Al3 Ni2 Ru4 Ti3 (#156) / PET-OMat-S (machine-learned potential) / energy of formation -0.74 eV/atom
Bi1 C2 Zn1 Zr4 (#187) / r²SCAN / energy of formation -0.70 eV/atom
As1 B5 In1 Sb5 (#156) / GGA-PBEsol / energy of formation 0.35 eV/atom
Si3 Ti2 (#116) / r²SCAN / energy of formation -0.19 eV/atom
Cr1 Mo2 Si6 (#21) / BEEF-vdW / energy of formation -0.40 eV/atom
Hf1 Na1 Nb1 O6 Sr1 (#129) / r²SCAN / energy of formation -3.23 eV/atom
CmSe2 (#129) / r²SCAN / energy of formation -1.74 eV/atom
Fe1 S2 Zr1 (#51) / GGA-PBEsol (remark: not the ground state) / energy of formation -0.99 eV/atom
Au1 Cu2 Ga1 S4 (#1) / HSE06 (remark: doubtful: it includes the strain energy of another functional's geometry) / energy of formation -0.27 eV/atom
Cu2 O4 Sr1 (#88) / SCAN+rVV10 / energy of formation -1.57 eV/atom
In3 Pd2 (#164) / RPA@r²SCAN / energy of formation -0.55 eV/atom; vs measured: formation enthalpy -276.1 kJ/mol (powder, 320 K, tin solution calorimetry)
Ca2 La1 Nb1 O6 (#12) / HSE06 / energy of formation -3.15 eV/atom
Cu1 Ge2 Zr1 (#129) / HSE06 (remark: doubtful: it includes the strain energy of another functional's geometry) / energy of formation -0.54 eV/atom
Hg3 Mg2 S1 Se4 (#160) / HSE06 / energy of formation -0.73 eV/atom
Ba2SrP2O8 (R-3m) / r²SCAN / energy of formation -3.20 eV/atom
C16H22Br6F2N2Sn (P-1) / BEEF-vdW / energy of formation -0.34 eV/atom
La1 Ni2 S4 (#88), spins ferromagnetic / r²SCAN / energy of formation -1.10 eV/atom
Cd2GeSiN4 (I-42m) / LDA (remark: doubtful: it includes the strain energy of another functional's geometry) / energy of formation -0.56 eV/atom
Cs2BaIrO4 (I-4m2) / r²SCAN (remark: not the ground state) / energy of formation -1.65 eV/atom
C3 Si1 Ta1 V1 (#156) / mBEEF / energy of formation 0.06 eV/atom
Pb4 Se2 Sn1 Te3 (#166) / optPBE-vdW / energy of formation -0.46 eV/atom
Fe2 Ru9 Zn1 (#123) / rMS-RPBEl (remark: doubtful: it includes the strain energy of another functional's geometry) / energy of formation 0.20 eV/atom
Co1 Fe1 Pt2 (#123) / GGA-PBEsol / energy of formation -0.14 eV/atom
Ba2 Na1 P2 Rb1 (#115) / MS-B86bl / energy of formation -0.71 eV/atom
As2 Mg4 P2 Pb1 (#123) / PET-OMat-S (machine-learned potential) / energy of formation -0.26 eV/atom
Li2Lu2Pd2SiGe (R3m) / PET-OMat-S (machine-learned potential) / energy of formation -0.72 eV/atom
Ta2SnS6 (P-1) / SevenNet-l3i5 (machine-learned potential) (remark: doubtful: it includes the strain energy of another functional's geometry) / energy of formation -0.75 eV/atom
Bi1 Li1 (#221) / GGA-PBEsol / energy of formation -0.40 eV/atom
cubic BaZrO3 (Pm-3m) / GGA-PBEsol / energy of formation -3.38 eV/atom; vs measured: formation enthalpy -1779.4 kJ/mol
Ca1 In2 Pb1 (#123) / GGA-PBEsol / energy of formation -0.37 eV/atom
Ni1 Ta3 W2 (#8) / AM05 (remark: doubtful: it includes the strain energy of another functional's geometry) / energy of formation 0.20 eV/atom
Sc3Ti3P2As3Sb (Cm) / GGA-PBEsol / energy of formation -1.12 eV/atom